Computed values

Compound & Space group & measured & Method & Remark & Result \\
\hline
Pb$_2$Rb$_2$O$_3$ & I2$_1$3, No. 199 & - & r2SCAN & - & r2SCAN electronic dielectric constant 4.51 \\
BeV4O5 & Cm & - & r2SCAN & - & net spin moment 0.00 μ_B/atom \\
VAg$_2$LiO$_4$ & Fdd2, No. 43 & - & r2SCAN & - & density ρ 4.74 g/cc; E$_{coh}$ 4.51 eV/atom \\
BaY2NiO5 & Immm & volume 13.63 Å³/atom (294 K, diffraction) & r2SCAN+U & - & atomic volume 13.7 Å^3/atom \\
Ba12Ho7AlO24 & R-3 & - & HSE06 & 4f moments left out & net spin moment 0.00 μ_B/atom \\
TiVO3 & R-3 & - & HSE06 & - & calculated E$_{gap}$ 1.38 eV \\
Pd$_2$MgGd$_2$ & P4/mbm, No. 127 & - & r2SCAN & - & E$_{form}$ -0.72 eV/atom \\
MnCs$_2$Cl$_4$ & I4/mmm, No. 139 & - & HSE06 & - & lowering of the HSE06 energy gap when all spins are set parallel 0.93 eV; HSE06 electronic gap with all magnetic moments aligned parallel 4.42 eV \\
MnCs$_2$P$_2$O$_7$ & Pmmn, No. 59 & MnCs2P2O7 (Pnma): density 3.775 g/cm³ (calculated from X-ray cell) & r2SCAN+U & - & density ρ 2.93 g/cc; ΔE vs. competing phases 74 meV atom⁻¹ \\
Pd3Sb & I4/mmm & - & r2SCAN & - & E$_{form}$ -0.38 eV/atom \\
vacancy-ordered double perovskite PdCs$_2$Br$_6$ & - & - & optB86b-vdW & - & energy of decomposition with release of solid Br 0.48 eV per Br atom \\
NaLa2SbO6 & R-3 & - & r2SCANh & - & atomic volume 13.7 Å^3/atom \\
Li$_2$SiH$_6$ & P4$_2$/mnm, No. 136 & - & r2SCAN & - & density ρ 1.10 g/cc; ΔE vs. competing phases 38 meV atom⁻¹; E$_{coh}$ 2.60 eV/atom \\
defect pyrochlore NbTlO$_3$ & - & - & HSE06 & - & calculated E$_{gap}$ 1.07 eV \\
CuMn$_3$Y$_2$ & P6$_3$/mmc, No. 194 & - & r2SCAN+rVV10 & - & density ρ 6.00 g/cc; E$_{coh}$ 3.94 eV/atom; Fermi-level density of states 0.777 per eV per atom \\
Ga$_3$CuNi$_2$Nd$_3$ & P$\bar{6}$2m, No. 189 & - & PBE & - & density ρ 7.73 g/cc; ΔE vs. competing phases 21 meV atom⁻¹; Fermi-level density of states 0.69 per eV per atom \\
Cs2TiS4 & C2221 & - & r2SCAN+rVV10 & - & atomic volume 28.4 Å^3/atom \\
Al$_2$Pt$_2$Eu & Fmmm, No. 69 & - & r2SCAN & - & E$_{form}$ -1.00 eV/atom \\
NaMnO2 & P4/mmm & - & r2SCAN+U & - & E$_{form}$ -1.80 eV/atom \\
RaBaSiSeS3 & Pnma & - & r2SCAN+rVV10 & - & E$_{form}$ -1.85 eV/atom \\
SnCu$_2$SrSe$_4$ & Ama2, No. 40 & - & r2SCAN & - & calculated min. direct gap 0.75 eV \\
YHf2Ir3 & P4/mmm & - & r2SCAN & - & density ρ 15.42 g/cc; ΔE vs. competing phases 16 meV atom⁻¹; E$_{coh}$ 7.34 eV/atom; Fermi-level density of states 0.68 per eV per atom \\
BiAgF$_5$ & C2/c, No. 15 & - & r2SCAN+D4 & - & density ρ 5.58 g/cc \\
Mn6P2N & C2/m & - & PBEsol & - & E$_{form}$ -0.43 eV/atom \\
NiBO3 & Pmma & - & r2SCAN+rVV10 & - & density ρ 4.76 g/cc; ΔE vs. competing phases 121 meV atom⁻¹; E$_{coh}$ 5.68 eV/atom \\
Rh$_3$SeI$_7$ & P3m1, No. 156 & - & r2SCAN+rVV10 & - & E$_{form}$ -0.34 eV/atom \\
HoCsS$_2$ & I4/mcm, No. 140 & - & r2SCAN+rVV10 & - & atomic volume 31.7 Å^3/atom \\
Ca3CuSi5 & P-62m & - & r2SCAN & - & K$_0$ 73 GPa \\
MgO$_2$H$_2$ & Fdd2, No. 43 & MgO2H2 (P-3m1): formation enthalpy -924.2 kJ/mol (298 K, crystalline) & r2SCAN+rVV10 & - & E$_{form}$ -1.87 eV/atom \\
MoTl$_2$KF$_6$ & Fm$\bar{3}$m, No. 225 & volume 18.09 Å³/atom (diffraction) & r2SCAN+U & - & atomic volume 18.6 Å^3/atom \\
BaNaSb & P$\bar{6}$2m, No. 189 & - & PBE & - & density ρ 4.36 g/cc; ΔE vs. competing phases -88 meV atom⁻¹; E$_{coh}$ 2.76 eV/atom \\
Mg2ZnAs2 & P3m1 & - & HSE06 & - & net spin moment 0.00 μ_B/atom \\